Calculated properties

Calculations on Co₄HfSc (space group No. 216) with GGA-PBEsol yield a lattice constant a of 6.763 Å, a density of 9.859 g/cm³ and a mean distance to the nearest neighbour of 2.526 Å.

With GGA-PBE, we obtain for Br₃KPb (space group No. 221) (at p = 2 GPa) a lattice constant a of 5.784 Å, a density of 4.171 g/cm³, a mean distance to the nearest neighbour of 3.132 Å and a mean distance from the K site to its 12 nearest neighbours of 4.090 Å.

Calculations on Hg₂SSe (space group No. 156) (biaxial ε∥ = +3%, (0001) plane) with GGA-PBEsol yield a lattice constant a of 4.379 Å, a lattice constant c of 6.783 Å, a density of 7.550 g/cm³, a mean distance to the nearest neighbour of 2.608 Å, a shortest distance from Se to its first shell of neighbours of 2.667 Å and a longest distance from Se to its first shell of neighbours of 2.688 Å.

With GGA-PBE, we obtain for VCoSi (space group Pnma) a lattice constant a of 5.958 Å, a lattice constant b of 3.552 Å, a lattice constant c of 6.826 Å, a density of 6.344 g/cm³, a mean distance to the nearest neighbour of 2.334 Å and a shortest distance from Co to its first shell of neighbours of 2.244 Å. In the lab, it shows a = 5.941 Å (powder, Guinier X-ray diffraction, on the paper's own axes).

With GGA-PBEsol, we obtain for Cs3Bi7Se12 (space group Cm) a lattice constant a of 27.21 Å, a lattice constant b of 4.188 Å, a lattice constant c of 13.14 Å, a density of 6.522 g/cm³, a mean distance to the nearest neighbour of 2.943 Å and a β of the conventional cell of 107.3 °. Experiment gives it a = 27.733, b = 4.177, c = 13.286 Å (293 K, X-ray diffraction, on the paper's own axes).

Calculations on cinnabar CdTe (space group No. 152) with GGA-PBEsol yield a lattice constant a of 4.527 Å, a lattice constant c of 10.27 Å, a density of 6.563 g/cm³ and a mean distance to the nearest neighbour of 2.836 Å. As measured, CdTe (cubic, F-43m) has a density of 5.86 g/cm³.

With r²SCAN, we obtain for Na₄PtRuSb₄ (space group No. 12) (+2.25% uniaxial strain parallel to [010]) a lattice constant a of 13.99 Å, a lattice constant b of 6.391 Å, a lattice constant c of 5.722 Å, a density of 5.689 g/cm³, a mean distance to the nearest neighbour of 2.835 Å and a shortest distance from Ru to its first shell of neighbours of 2.640 Å.

With GGA-PBE, we obtain for PtNi3Si4 (space group R3) a lattice constant a of 6.560 Å, a lattice constant c of 8.000 Å, a density of 8.077 g/cm³, a mean distance to the nearest neighbour of 2.385 Å, a shortest distance from Pt to its first shell of neighbours of 2.499 Å and a longest distance from Pt to its first shell of neighbours of 2.875 Å.

With GGA-PBE, we obtain for HfN₅Ti₄ (space group No. 71) (at p = 16 GPa) a lattice constant a of 2.998 Å, a lattice constant b of 4.247 Å, a lattice constant c of 15.00 Å, a density of 7.650 g/cm³, a mean distance to the nearest neighbour of 2.096 Å and a shortest distance from N to its first shell of neighbours of 2.083 Å.

With PBE+U, we obtain for NiO₅Ti₂ (space group No. 63) a lattice constant a of 3.802 Å, a lattice constant b of 9.696 Å and a lattice constant c of 10.07 Å.

With GGA-PBE, we obtain for Al₂GaInN₄ (space group No. 6) (biaxial ε∥ = +2%, (001) plane) a lattice constant a of 5.371 Å, a lattice constant b of 3.311 Å, a lattice constant c of 5.615 Å, a density of 4.898 g/cm³, a mean distance to the nearest neighbour of 1.950 Å and a shortest distance from In to its first shell of neighbours of 2.118 Å.

Calculations on rocksalt CV (space group No. 225) with GGA-PBE yield a lattice constant a of 4.154 Å, a density of 5.835 g/cm³ and a mean distance to the nearest neighbour of 2.077 Å. Experiment gives it a = 4.165 Å (B1) and a density of 5.77 g/cm³ (face-centred cubic).